First-principles data

wurtzite MgTe (space group P63mc), (11-20) surface by the study of adsorption in HSE06+D4 (starting from r2SCAN's structures) → H adsorption energy (HSE06+D4) 1.64 eV
rhombohedral bismuth arsenide (BiAs) (space group R3m), neutral Bi monovacancy (V_Bi), Bi-rich conditions by r2SCAN+rVV10 → energy of formation 2.17 eV
hexagonal In2CaP2 (space group P63/mmc) by HSE06 → computed minimum direct band gap 1.34 eV, computed E_gap with SO coupling 1.16 eV
orthorhombic CuZr2Ge4 (space group Cmcm), (0 6 1) surface by r2SCAN → E_vac − E_F 4.53 eV
rhombohedral Zn3AgSc4 (space group R-3m) by r2SCAN → ρ_calc 5.33 g/cc, energy relative to competing phases 5 meV atom⁻¹, atomisation energy per atom 3.29 eV atom⁻¹, density of states at the Fermi level 0.71 per eV per atom
TiSCl (space group Pmmn), (012) surface by r2SCAN+rVV10 → specific surface energy 0.30 J/m²
hexagonal molybdenum phosphide (MoP) (space group P-6m2), (10-10) surface by r2SCAN+rVV10 → specific surface energy 2.60 J/m²
tetragonal NiBiO4 (space group I41md) by r2SCAN+U+rVV10 → elastic shear modulus 49 GPa, Young's modulus 132 GPa
Sc5GeS4 (space group I4/m), (001) surface by r2SCAN (remark: on (001), N next to Sc, H to Ge and Sc) → r²SCAN barrier height ΔE‡ for dissociating adsorbed NH3 1.24 eV, activation barrier E_a for dissociative adsorption of NH3(g) calculated with the r2SCAN functional 0.31 eV, E_ads(dissociated NH3, adjacent fragments, r2SCAN) -0.09 eV, transition-state (TS) energy for NH3 splitting at the r2SCAN level 0.311 eV
monoclinic AsSe2 (space group C2/m), (1 1 -2) surface by r2SCAN+rVV10 → specific surface energy 0.33 J/m²
monoclinic TaCuO3 (space group C2/m) by DD-RSH-CAM with spin-orbit coupling → computed energy band gap 4.06 eV; vs experiment: TaCuO3 (R-3c): band gap 2.23 eV (powder, diffuse reflectance)
orthorhombic NbSc2N (space group Immm) by r2SCAN → surface energy of the easiest face's energetically favored termination at the upper limit of the N chemical potential 1.36 J/m², N-rich-limit work function ϕ of the energetically favoured termination of the easiest-to-form face 2.97 eV